First-principles data

At the DFT-PBEsol level, BaPtZn<sub>3</sub> (I4mm, tetragonal) shows an elastic constant C33 of 88.73 GPa, an elastic constant C44 of 26.94 GPa, a Drude plasma energy (mean over directions) of 5.058 eV, a Drude plasma energy (in the basal plane) of 5.545 eV, a Drude plasma energy (along c) of 3.906 eV and a resistivity times mean free path, ρλ (mean over directions) of 13.33 10⁻¹⁶ Ω m².
According to DFT-PBEsol, IK<sub>2</sub>NaO (P4/mmm, tetragonal) has an elastic constant C33 of 54.30 GPa, an elastic constant C44 of 17.90 GPa, a Poisson's ratio (Hill average) of 0.226, a longitudinal speed of sound in a polycrystal of 3.848 km/s, a transverse speed of sound in a polycrystal of 2.289 km/s and an elastic Debye temperature of 253.1 K.
At the DFT (r2SCAN) level, AsAu<sub>2</sub>Ca<sub>2</sub>Sb (P3m1, trigonal) shows an elastic constant C33 of 60.56 GPa, an elastic constant C44 of 23.92 GPa, a Poisson's ratio (Hill average) of 0.287, a longitudinal speed of sound in a polycrystal of 3.524 km/s, a transverse speed of sound in a polycrystal of 1.927 km/s and an elastic Debye temperature of 222.1 K.
At the DFT-PBEsol level, Cd<sub>2</sub>InNaSe<sub>4</sub> (I-42m, tetragonal) shows an elastic constant C33 of 44.71 GPa, an elastic constant C44 of 15.62 GPa, a highest zone-centre vibration of the computed cell of 208.0 cm⁻¹, a Poisson's ratio (Hill average) of 0.379, a longitudinal speed of sound in a polycrystal of 3.366 km/s and a transverse speed of sound in a polycrystal of 1.487 km/s.
At the DFT-PBEsol level, BiBr<sub>6</sub>CdIn (P312, trigonal) shows an elastic constant C33 of 15.61 GPa, an elastic constant C44 of 6.77 GPa, a highest zone-centre vibration of the computed cell of 149.8 cm⁻¹, a Poisson's ratio (Hill average) of 0.354, a longitudinal speed of sound in a polycrystal of 2.193 km/s and a transverse speed of sound in a polycrystal of 1.043 km/s.
At the DFT-PBEsol level, F<sub>3</sub>Li<sub>2</sub>Rb (Immm, orthorhombic) shows an elastic constant C33 of 86.72 GPa, an elastic constant C44 of 18.68 GPa and a Poisson's ratio (Hill average) of 0.341.
According to r2SCAN+rVV10, CdPSb (P3m1, trigonal) has an elastic constant C33 of 93.54 GPa, an elastic constant C44 of 32.81 GPa, a Poisson's ratio (Hill average) of 0.298, a longitudinal speed of sound in a polycrystal of 3.898 km/s, a transverse speed of sound in a polycrystal of 2.091 km/s and an elastic Debye temperature of 245.0 K.
According to DFT-PBEsol, As<sub>2</sub>CaCu<sub>2</sub>La (P-3m1, trigonal) has an elastic constant C33 of 104.0 GPa, an elastic constant C44 of 45.75 GPa, a Poisson's ratio (Hill average) of 0.239, a longitudinal speed of sound in a polycrystal of 4.859 km/s, a transverse speed of sound in a polycrystal of 2.844 km/s and an elastic Debye temperature of 345.6 K.
According to optB88-vdW, HfSnSe3Te (P3m1) has an elastic constant C33 of 33.02 GPa, an elastic constant C44 of 8.24 GPa and a Poisson's ratio (Hill average) of 0.265.
According to DFT-PBEsol, AuCuTi<sub>4</sub> (P4/mmm, tetragonal) has an elastic constant C33 of 177.6 GPa, an elastic constant C44 of 90.14 GPa, a Drude plasma energy (mean over directions) of 3.216 eV, a Drude plasma energy (in the basal plane) of 3.325 eV, a Drude plasma energy (along c) of 2.987 eV and a resistivity times mean free path, ρλ (mean over directions) of 16.93 10⁻¹⁶ Ω m².
According to DFT-PBEsol, As<sub>2</sub>CaPd<sub>2</sub> (I4/mmm, tetragonal) has an elastic constant C33 of 155.8 GPa, an elastic constant C44 of 33.61 GPa, a Poisson's ratio (Hill average) of 0.367, a longitudinal speed of sound in a polycrystal of 4.414 km/s, a transverse speed of sound in a polycrystal of 2.026 km/s and an elastic Debye temperature of 256.5 K. In the lab, it shows a Debye temperature of 276 K (ThCr2Si2-type, collapsed tetragonal, single crystal, calorimetric, low-temperature heat capacity).
At the DFT-PBEsol level, FNSr<sub>2</sub> (R-3m, rhombohedral) shows an elastic constant C33 of 88.79 GPa, an elastic constant C44 of 29.51 GPa, a Poisson's ratio (Hill average) of 0.250, a longitudinal speed of sound in a polycrystal of 4.819 km/s, a transverse speed of sound in a polycrystal of 2.783 km/s and an elastic Debye temperature of 348.2 K.